[r2SCAN meta-GGA] Ti6O2N in Pnnm: formation energy = -1.80 eV/atom
[r2SCAN meta-GGA] Sc₅HfAl₆ in Immm, no. 71: interband ε2 (3 eV) = 13, interband ε2 (5 eV) = 5.0
[r2SCAN meta-GGA] FeCo₇ in Cmmm, no. 65: unscreened plasma energy of free electrons = 7.09 eV, least unscreened plasma energy over polarisations = 6.89 eV, lowest plasmon = 12.07 eV, plasmonic quality −ε1/ε2 at 633 nm = 0.36, sunlight absorbed by an opaque piece = 31 %, daylight through a 10 nm film = 21 %
[HSE06 hybrid DFT] Pd₄Au₃Ga in I4/mmm, no. 139: calculated band gap with spin-orbit coupling = 0.00 eV
[r2SCAN+U] Rb₃AcNp₂O₉ in P3̄m1, no. 164: sizes of spin moments (with spin-orbit coupling, Np) = 1.01 μB
[r2SCAN meta-GGA] Na₃CmO₄ in Fmmm, no. 69: net moment = 5 μB per formula unit, magnetisation = 0.56 T, spin polarisation at Fermi level = 100 %
[r2SCAN meta-GGA] Sc₈Rh₂Al in Imm2, no. 44: reflectance (450 nm) = 44 %, reflectance (550 nm) = 51 %, reflectance (633 nm) = 52 %, reflectance (650 nm) = 53 %
[r2SCAN+U] Cd₂CoNpO₆ in P2₁/c, no. 14: electron density of states mass = 5.2 m_e, effective density of conduction states at 300 K = 3e+20 per cm³, distance to the next conduction band of its spin = 0.00 eV, distance to the conduction bottom of the other spin = 0.17 eV, hole mass = 2.7 m_e, hole density of states mass = 1.6 m_e
[r2SCAN meta-GGA] Sr₂ZnSi in P2₁/m, no. 11: bulk modulus = 35 GPa
[r2SCAN meta-GGA] calcium tartrate (CaH₄C₄O₆) in C222₁, no. 20: mean Bader basin volume (Ca) = 11.7 Å³, mean Bader basin volume (H) = 3.5 Å³, mean Bader basin volume (C) = 5.4 Å³, mean Bader basin volume (O) = 14.8 Å³
[r2SCAN+rVV10] Y₆CTe₃Se₂ in C2/m, no. 12: resistivity times mean free path along worst axis = 42.4 ×10⁻¹⁶ Ω m²
[r2SCAN+rVV10 shifted to the HSE06 gap] ScPuI₆ in C2/m, no. 12: calculated onset above band gap = 0.38 eV, onset of direct absorption at 10 per μm = 2.90 eV, direct absorption at 589 nm = 0.00 per μm, efficiency of an ideal solar cell 0.5 μm thick by direct absorption = 8.4 %
[r2SCAN meta-GGA] Ta₅GaGe₂ in I4/mcm, no. 140: permittivity at 633 nm (ε1) = 4.1, permittivity at 633 nm (ε2) = 20
[r2SCAN meta-GGA] CuV₄O₁₁ in Cm, no. 8: electron density of states mass = 4.1 m_e, effective density of conduction states at 300 K = 2.1e+20 per cm³, distance to the next conduction band of its spin = 0.03 eV, distance to the conduction bottom of the other spin = 0.11 eV, hole mass = 8.7 m_e, hole density of states mass = 6.4 m_e
[r2SCAN meta-GGA] 6H-perovskite Ba₃NdRu₂O₉ in P6₃/mmc, no. 194: volume = 15.2 Å³/atom; vs measured: volume 14.96 Å³/atom (diffraction)
[r2SCAN meta-GGA] CaLa2Ag9 in R-3m: reflectance (450 nm) = 60 %, reflectance (550 nm) = 70 %, reflectance (633 nm) = 72 %, reflectance (650 nm) = 73 %